DFT results

compound; symmetry; observed; functional; remark; formation energy per atom [eV per atom]
lithium iodide; P6_3/mmc; LiI (NaCl type, Fm-3m): formation enthalpy -64.6 kcal/mol, or -1.4 eV/atom (298 K); PBEsol+SOC; doubtful: it includes the strain energy of another functional's geometry; -1.4
B2 RhY; -; formation enthalpy -152 kJ/mol; PET-OMAD-S (machine-learned potential); -; -0.8
TiSiN; I4_1md; -; optB88-vdW; doubtful: it includes the strain energy of another functional's geometry; -0.7
NbRuN2; P-6m2; -; r²SCAN; -; -0.1
infinite-layer CuCaO2; -; -; GGA-PBEsol; -; -1.9
InScYN3; P3m1; -; LDA; -; -1.5
GaBNP; P3m1; -; LDA; -; -0.5
IrZrSi3; I4mm; -; PET-OMAD-S (machine-learned potential); -; -0.6
TlKO2; R-3m; -; GGA-PBEsol; -; -1.1
TiTaC2; P4/mmm; -; GGA-PBEsol; -; -0.9
MoZr2C; P6_3/mmc; -; WC; doubtful: it includes the strain energy of another functional's geometry; -0.3
silver tetraiodomercurate; P-42m; -; PET-OMat-S+D3(BJ) (machine-learned potential); -; -0.5